| Crystal | Symmetry | experimental value | Theory | Remark | Result |
|---|---|---|---|---|---|
| Ca2CdSb2 | Cmc21 | - | the Wannier-Mott model (on r2SCAN's masses and permittivity) | - | Wannier-Mott exciton radius 39.1 Å; exciton binding energy in the hydrogenic Wannier model 0.017 eV |
| Sr$_{7}$W$_{4}$O$_{19}$ | C2 | - | r²SCAN | without LO-TO splitting | highest-frequency Γ mode without LO–TO splitting 884 cm-1 |
| ZnIn$_{2}$Se$_{2}$S$_{2}$ | C2 | - | r²SCAN | - | electron effective mass in the lightest direction 0.16 m₀; heaviest principal electron mass 0.22 m₀; electron DOS mass 0.18 m₀; energy of the next band above the CBM at the same k-point, relative to the CBM 1.41 eV; minimum interband spacing to the next-higher band over near-edge electron states 1.32 eV; lowest hole effective mass in any crystal direction 0.21 m₀ |
| K2BaO2 | P-3m1 | - | r2SCAN+rVV10 | - | net magnetization 0.00 Bohr magnetons per atom |
| mercury(II) molybdate | I4$_{1}$/a | - | r²SCAN | - | electron DOS mass 0.96 m₀; electron effective mass in the lightest direction 0.52 m₀; heaviest principal electron mass 0.93 m₀; energy of the next band above the CBM at the same k-point, relative to the CBM 0.57 eV; hole density-of-states effective mass 7.86 m₀; lowest hole effective mass in any crystal direction 2.68 m₀ |
| RbKLa2Ti4O12 | Amm2 | - | HSE06 | - | calculated band gap 3.52 eV |
| AcZn$_{3}$N$_{3}$ | R$\bar{3}$ | - | r²SCAN | - | m$_{e}$* 0.19 m₀ |
| Hg$_{2}$SO$_{3}$F$_{2}$ | Pm | - | r2SCAN+D4 | - | atomic volume 18.0 Å³/atom |
| magnesium molybdate | C2/c | MgMoO4 (C2/m): band gap = 4.97 eV (single crystal, optical absorption edge) | r2SCAN+rVV10 | - | calculated E$_{g}$ (direct) 3.32 eV |
| BaW$_{2}$P$_{2}$ | Amm2 | - | r²SCAN | - | majority-minus-minority spin polarisation of the current 0.0 %; smallest principal value of the plasma frequency tensor 0.60 eV; highest Drude plasma frequency along any direction 3.12 eV; resistivity–mean free path product 47.1 10⁻¹⁶ Ω m²; resistivity × electron MFP, best axis 19.4 10⁻¹⁶ Ω m²; ρλ along the worst axis 251.0 10⁻¹⁶ Ω m² |
| SrAuGe | P6$_{3}$/mmc | - | r²SCAN | - | E$_{f}$ -0.74 eV atom⁻¹ |
| In$_{2}$(BH$_{4}$)Br | R3m | - | r²SCAN | - | E$_{f}$ -0.17 eV atom⁻¹ |